Formula, Symmetry, System, Theory, Remark, Result, experimental value
ordered Ba0.5Ca0.5TiO3, P4mm, "+2% (001) biaxial strain, out-of-plane dimension fixed", rigid-ion Morse (force field), doubtful: it relaxed to a cell whose proportions differ from the given one's by over 8%, "energy relative to the unstrained cell 10.72 meV/atom; mean in-plane stress, positive in tension 6.695 GPa", -
Ba2YInSe5, Cmc21, +1.5% biaxial strain in the (001) plane, DFT-PBEsol, -, volume 29.5 Å³ per atom, "unstrained Ba2YInSe5 (Cmc21): volume 29.37 Å³/atom (153 K, diffraction)"
BN, P-6m2, -1.5% biaxial strain in the (0001) plane, DFT (LDA), -, volume 8.3 Å³ per atom, unstrained BN (F-43m): volume 5.91 Å³/atom (diffraction)
MoSe2, -, "sheet, +1% biaxial strain in its plane", DFT-PBE, -, mean distance to the nearest neighbour 2.548 Å; height between the outermost atoms 3.316 Å; shortest distance from Se to its first shell of neighbours 2.548 Å; longest distance from Se to its first shell of neighbours 2.548 Å, -
ordered SnS1.25Se0.75, Cm, "(001) biaxial strain, ε = -1%", PET-OMat-S (machine-learned potential), -, volume 25.2 Å³ per atom, -
ordered Sn0.5Ge0.5C7, P-4m2, "+1% (001) biaxial strain, out-of-plane dimension fixed", DFT-HSE06, -, computed smallest direct gap 2.846 eV, -
InAsAl2N4, P-42m, -, DFT-PBEsol, -, density 4.897 g/cm³; mean distance to the nearest neighbour 1.972 Å; lattice constant a 4.616 Å; lattice constant c 4.771 Å; mean distance from the As site to its 4 nearest neighbours 2.128 Å, -
Sb4GaVO10, Cm, "(001) biaxial strain, ε = -2.4%", DFT-PBE, doubtful, hole mass (harmonic mean over directions) 2.757 m_e, -
Sc2BiO4Br, P4/mmm, -, MACE-MPA-0 (machine-learned potential), -, volume 18.6 Å³ per atom, -
HfZr2N3, I4/mmm, -, DFT-PBEsol, doubtful: it includes the strain energy of another functional's geometry, formation energy -1.94 eV per atom, -
NaLaW2O8, I-4, -, r2SCAN+rVV10, -, computed band gap 4.46 eV, "NaLaW2O8 (I41/a): optical gap 4.07 eV (powder, UV absorption spectroscopy)"
MoCr3, Cmmm, uniaxial strain ∥ [010]: +3%, DFT-PBEsol, -, lattice constant a 2.906 Å; lattice constant b 4.278 Å; lattice constant c 8.011 Å; density 8.401 g/cm³; mean distance to the nearest neighbour 2.427 Å; shortest distance from Cr to its first shell of neighbours 2.378 Å, -
Ba2HfZrO6, Fm-3m, -, DFT-PBEsol, -, density 7.359 g/cm³; mean distance to the nearest neighbour 2.249 Å; lattice constant a 8.330 Å; mean distance from the Ba site to its 3 nearest neighbours 2.945 Å, -
bcc tungsten, -, -, CHGNet 0.3.0 (machine-learned potential), -, shear modulus (Hill average) 53.62 GPa; Young's modulus (Hill average) 150.7 GPa; elastic constant C11 321.5 GPa; elastic constant C12 235.9 GPa; elastic constant C44 62.34 GPa; Poisson's ratio (Hill average) 0.405, "shear modulus 150 GPa, Young's modulus 411 GPa (isotropic), C11 533 GPa (bcc), C12 198 GPa (bcc), C44 151.4 GPa (single crystal), Poisson's ratio 0.28 (bcc)"
TaSi2C3, Imm2, -, SevenNet-l3i5 (machine-learned potential), -, bulk modulus 176 GPa, -
TiTaAl2, P4/mmm, -, PET-OMat-S (machine-learned potential), without LO-TO splitting, highest zone-center phonon 305 cm⁻¹, -
silicon dioxide, C2221, "(001) biaxial strain, ε = -2%", DFT-PBEsol, -, "energy relative to the unstrained cell 2.632 meV/atom; mean in-plane stress, positive in tension -1.653 GPa", -
Sn2CGe, P-4m2, -, MACE-MPA-0 (machine-learned potential), -, formation energy 0.50 eV per atom, -
PbSnS2, Pmc21, -, DFT-HSE06, -, computed smallest direct gap 1.469 eV, -
Y2HfGeO7, Cm, uniaxial strain ∥ [010]: -0.8%, HSE06@PBE, -, computed smallest direct gap 6.118 eV, -
Pt4CuAl10, I4/mmm, +1.2% uniaxial strain along [110], DFT-PBE, -, lattice constant a 4.190 Å; lattice constant c 29.57 Å; density 7.124 g/cm³; mean distance to the nearest neighbour 2.559 Å; shortest distance from Pt to its first shell of neighbours 2.566 Å; longest distance from Pt to its first shell of neighbours 2.577 Å, -
TiCu, C2/m, -, DFT-PBE, -, formation energy 0.04 eV per atom, TiCu (P4/nmm): formation enthalpy -22.25 kJ/mol (calorimetry)
W4Se3Te5, Pm, -, optB88-vdW, -, density of states within about 0.4 eV of the Fermi level 0.258 states/eV per atom, -
MgHgSe10, C2/m, -, DFT-PBE, -, formation energy -0.06 eV per atom, -